compound & space group & theory & remark & result & experiment \\
\hline
Al2PAs & R3m & GFN1-xTB (tight binding) & - & modulus of rigidity (Hill average) 33.58 GPa; Hill-averaged Young's modulus 86.63 GPa; c$_{11}$ 122.0 GPa; c$_{12}$ 47.34 GPa; c$_{13}$ 38.04 GPa; c$_{33}$ 127.5 GPa & - \\
Pb2SSe & Fd-3m & PET-MAD-S 1.6 (machine-learned potential) & - & modulus of rigidity (Hill average) 24.59 GPa; Hill-averaged Young's modulus 63.70 GPa; ω$_{max}$(Γ) of the simulation cell 186.9 cm^-1; total energy with respect to the Pmm2-ordered phase -6.697 meV atom⁻¹; ν (Hill average) 0.295; v$_{L}$ (polycrystal) 3.304 km/s & - \\
ordered AlAs$_{0.5}$Sb$_{0.5}$ & P3m1, trigonal & DFT (PBE) & - & modulus of rigidity (Hill average) 32.15 GPa; Hill-averaged Young's modulus 81.00 GPa; c$_{11}$ 102.5 GPa; c$_{12}$ 36.48 GPa; c$_{13}$ 26.63 GPa & - \\
Ge$_{3}$C & Cm, monoclinic & PET-MAD-S 1.6 (machine-learned potential) & - & modulus of rigidity (Hill average) 64.82 GPa; Hill-averaged Young's modulus 160.6 GPa; ν (Hill average) 0.239; hardness (Vickers, empirical estimate) 9.787 GPa; v$_{L}$ (polycrystal) 5.786 km/s; shear sound speed (polycrystalline) 3.390 km/s & - \\
Sc$_{2}$Ga$_{2}$AlN$_{5}$ & C2/m, monoclinic & MACE-MPA-0+D3(BJ) (machine-learned potential) & - & modulus of rigidity (Hill average) 103.2 GPa; Hill-averaged Young's modulus 267.0 GPa; ν (Hill average) 0.294; v$_{L}$ (polycrystal) 8.092 km/s; shear sound speed (polycrystalline) 4.372 km/s; Debye temperature derived from elastic moduli 673.4 K & - \\
tantalum niobium molybdenum silicide (TaNbMoSi6) & P2, no. 3 & PET-OMat-S (machine-learned potential) & - & modulus of rigidity (Hill average) 132.7 GPa; Hill-averaged Young's modulus 321.8 GPa & - \\
PbSrNb2O6 & P4/mmm & SevenNet-0 (machine-learned potential) & - & modulus of rigidity (Hill average) 59.14 GPa; Hill-averaged Young's modulus 158.9 GPa; ν (Hill average) 0.343; v$_{L}$ (polycrystal) 5.961 km/s; shear sound speed (polycrystalline) 2.911 km/s; Debye temperature derived from elastic moduli 406.7 K & - \\
NaNbO3 & Pm-3m & PBE+D3(BJ)-ATM & - & modulus of rigidity (Hill average) 105.7 GPa; Hill-averaged Young's modulus 267.0 GPa; E − E(R$\bar{3}$) 29.47 meV atom⁻¹; ν (Hill average) 0.263; v$_{L}$ (polycrystal) 8.656 km/s & - \\
zinc-blende GaP & F-43m & DFT (PBEsol) & - & modulus of rigidity (Hill average) 52.96 GPa; Hill-averaged Young's modulus 131.9 GPa; c$_{11}$ 135.8 GPa; c$_{12}$ 61.61 GPa; c$_{44}$ 67.21 GPa & shear modulus = 55.3 GPa (isotropic average of measured elastic constants), Young's modulus = 140 GPa, C11 = 141 GPa, C12 = 62.53 GPa (single crystal, 300 K), C44 = 70.33 GPa (single crystal, 300 K) \\
In2Ga3NAs4 & R3m & SevenNet-l3i5+D3(BJ) (machine-learned potential) & - & modulus of rigidity (Hill average) 22.22 GPa; Hill-averaged Young's modulus 59.25 GPa; c$_{11}$ 88.17 GPa; c$_{12}$ 41.37 GPa; c$_{13}$ 39.01 GPa; c$_{33}$ 122.9 GPa & - \\
LiInTe$_{2}$ & P3m1, trigonal & PET-MAD-S 1.6 (machine-learned potential) & - & modulus of rigidity (Hill average) 8.99 GPa; Hill-averaged Young's modulus 23.94 GPa; c$_{11}$ 44.46 GPa; c$_{12}$ 20.79 GPa; c$_{13}$ 11.67 GPa; c$_{33}$ 38.37 GPa & - \\
YCd$_{4}$PO$_{4}$ & P4/mmm, tetragonal & SevenNet-l3i5 (machine-learned potential) & - & modulus of rigidity (Hill average) 29.88 GPa; Hill-averaged Young's modulus 81.05 GPa; c$_{11}$ 160.3 GPa; c$_{12}$ 80.68 GPa; c$_{13}$ 58.67 GPa; c$_{33}$ 136.2 GPa & - \\
Al$_{4}$C$_{2}$Si & R3m, rhombohedral & PET-MAD-S 1.6 (machine-learned potential) & - & modulus of rigidity (Hill average) 34.74 GPa; Hill-averaged Young's modulus 93.68 GPa; c$_{11}$ 167.1 GPa; c$_{12}$ 58.04 GPa; c$_{13}$ 70.69 GPa; c$_{33}$ 199.9 GPa & - \\
2H-AlN & - & r2SCAN meta-GGA & - & modulus of rigidity (Hill average) 132.8 GPa; Hill-averaged Young's modulus 329.3 GPa; c$_{11}$ 408.6 GPa; c$_{12}$ 138.3 GPa; c$_{13}$ 105.0 GPa & shear modulus = 130 GPa (polycrystal, ultrasonic), Young's modulus = 340 GPa (ceramic, 98% AlN), C11 = 390 GPa (hexagonal, single crystal, extracted by fitting measured SAW data, surface acoustic wave velocities), C12 = 140 GPa (wurtzite, 300 K), C13 = 100 GPa \\
HfVSi$_{4}$ & Amm2, orthorhombic & SevenNet-0 (machine-learned potential) & - & modulus of rigidity (Hill average) 32.14 GPa; Hill-averaged Young's modulus 89.47 GPa & - \\
Th$_{2}$FeN$_{3}$ & Immm, orthorhombic & MACE-MPA-0 (machine-learned potential) & - & modulus of rigidity (Hill average) 82.65 GPa; Hill-averaged Young's modulus 215.2 GPa; ω$_{max}$(Γ) of the simulation cell 573.0 cm^-1; ν (Hill average) 0.302; v$_{L}$ (polycrystal) 5.174 km/s; shear sound speed (polycrystalline) 2.757 km/s & - \\
NbWMoSi$_{6}$ & Fmm2, orthorhombic & PET-MAD-S 1.6 (machine-learned potential) & - & modulus of rigidity (Hill average) 157.9 GPa; Hill-averaged Young's modulus 366.8 GPa; ν (Hill average) 0.161; v$_{L}$ (polycrystal) 7.317 km/s; shear sound speed (polycrystalline) 4.650 km/s; Debye temperature derived from elastic moduli 636.6 K & - \\
In3P2Sb & I-4m2 & DFT (PBEsol) & doubtful & modulus of rigidity (Hill average) 24.79 GPa; Hill-averaged Young's modulus 64.89 GPa; c$_{11}$ 93.01 GPa; c$_{12}$ 32.72 GPa; c$_{13}$ 44.58 GPa; c$_{33}$ 79.11 GPa & - \\
rutile SnO2 & P42/mnm & DFT (PBEsol) & - & modulus of rigidity (Hill average) 89.43 GPa; Hill-averaged Young's modulus 232.5 GPa; c$_{11}$ 233.1 GPa; c$_{12}$ 164.2 GPa; c$_{13}$ 144.7 GPa & shear modulus = 98 GPa (polycrystal, 293 K), Young's modulus = 263 GPa (298 K), C11 = 261.7 GPa (cassiterite (rutile structure), 298 K), C12 = 177.2 GPa (single crystal), C13 = 155.5 GPa (cassiterite (rutile structure), 298 K) \\
NbO & Pm$\bar{3}$m, cubic & MACE-MPA-0 (machine-learned potential) & - & modulus of rigidity (Hill average) 95.95 GPa; Hill-averaged Young's modulus 254.8 GPa; c$_{11}$ 457.4 GPa; c$_{12}$ 141.0 GPa; c$_{44}$ 67.83 GPa; ν (Hill average) 0.328 & - \\
wurtzite InN & P6$_{3}$mc, hexagonal & DFT-LDA & doubtful & modulus of rigidity (Hill average) 55.47 GPa; Hill-averaged Young's modulus 147.5 GPa; c$_{11}$ 225.2 GPa; c$_{12}$ 115.6 GPa; c$_{13}$ 94.70 GPa; c$_{33}$ 239.5 GPa & C12 = 104 GPa (wurtzite, 300 K); InN (P63mc): C11 = 225 GPa (film, grazing-incidence inelastic x-ray scattering), C13 = 108 GPa (film, grazing-incidence inelastic x-ray scattering), C33 = 265 GPa (film, grazing-incidence inelastic x-ray scattering) \\
MnFeCoSn & F$\bar{4}$3m, cubic & PET-OMat-S (machine-learned potential) & - & modulus of rigidity (Hill average) 70.71 GPa; Hill-averaged Young's modulus 185.2 GPa; c$_{11}$ 211.9 GPa; c$_{12}$ 136.8 GPa; c$_{44}$ 107.9 GPa; ν (Hill average) 0.309 & - \\
Sn$_{5}$Ge$_{2}$Si$_{5}$ & P3m1, trigonal & PET-OMat-S (machine-learned potential) & - & modulus of rigidity (Hill average) 21.12 GPa; Hill-averaged Young's modulus 55.49 GPa; c$_{11}$ 76.35 GPa; c$_{12}$ 23.83 GPa; c$_{13}$ 42.11 GPa; c$_{33}$ 84.89 GPa & - \\
InGaNAs & P3m1 & PET-MAD-S 1.6 (machine-learned potential) & - & modulus of rigidity (Hill average) 21.44 GPa; Hill-averaged Young's modulus 58.87 GPa; c$_{11}$ 88.42 GPa; c$_{12}$ 53.63 GPa; c$_{13}$ 73.56 GPa; c$_{33}$ 171.4 GPa & - \\
WZ InAs & - & PET-MAD-S 1.6+D3(BJ) (machine-learned potential) & - & modulus of rigidity (Hill average) 26.20 GPa; Hill-averaged Young's modulus 68.34 GPa; c$_{11}$ 95.24 GPa; c$_{12}$ 44.37 GPa; c$_{13}$ 32.64 GPa; c$_{33}$ 114.3 GPa & InAs (F-43m): shear modulus = 30.5 GPa (isotropic average), Young's modulus = 74 GPa \\
In$_{2}$GaAlSb$_{4}$ & P$\bar{4}$m2, tetragonal & DFT (PBE) & - & modulus of rigidity (Hill average) 22.81 GPa; Hill-averaged Young's modulus 57.77 GPa; c$_{11}$ 74.83 GPa; c$_{12}$ 18.32 GPa; c$_{13}$ 30.40 GPa; c$_{33}$ 62.35 GPa & - \\
WAl$_{5}$ & P6$_{3}$22, hexagonal & EAM (force field) & - & modulus of rigidity (Hill average) 23.32 GPa; Hill-averaged Young's modulus 63.33 GPa; c$_{11}$ 117.2 GPa; c$_{12}$ 66.64 GPa; c$_{13}$ 46.95 GPa; c$_{33}$ 113.9 GPa & - \\
ZrNb$_{2}$PdSi$_{4}$ & Pm, monoclinic & PET-OMAD-S (machine-learned potential) & - & modulus of rigidity (Hill average) 50.90 GPa; Hill-averaged Young's modulus 138.1 GPa & - \\
ordered Cd$_{0.5}$Zn$_{0.5}$S & P3m1, trigonal & PET-OMAD-S+D3(BJ) (machine-learned potential) & - & modulus of rigidity (Hill average) 22.35 GPa; Hill-averaged Young's modulus 60.68 GPa; c$_{11}$ 98.62 GPa; c$_{12}$ 56.47 GPa; c$_{13}$ 50.46 GPa; c$_{33}$ 129.9 GPa & - \\
Cd4HgTe5 & R3m & PET-MAD-S 1.6 (machine-learned potential) & - & modulus of rigidity (Hill average) 8.79 GPa; Hill-averaged Young's modulus 24.46 GPa; c$_{11}$ 53.40 GPa; c$_{12}$ 31.10 GPa; c$_{13}$ 27.04 GPa; c$_{33}$ 58.49 GPa & - \\
Cs$_{2}$PtAuH$_{6}$ & Fm$\bar{3}$m, cubic & SevenNet-l3i5 (machine-learned potential) & - & modulus of rigidity (Hill average) 5.39 GPa; Hill-averaged Young's modulus 14.49 GPa; c$_{11}$ 37.84 GPa; c$_{12}$ 4.32 GPa; c$_{44}$ 1.90 GPa; ν (Hill average) 0.344 & - \\
BaK$_{2}$S$_{2}$ & P$\bar{3}$m1, trigonal & PBE+D3(BJ) & - & modulus of rigidity (Hill average) 14.14 GPa; Hill-averaged Young's modulus 36.27 GPa; c$_{11}$ 47.83 GPa; c$_{12}$ 19.48 GPa; c$_{13}$ 20.32 GPa & - \\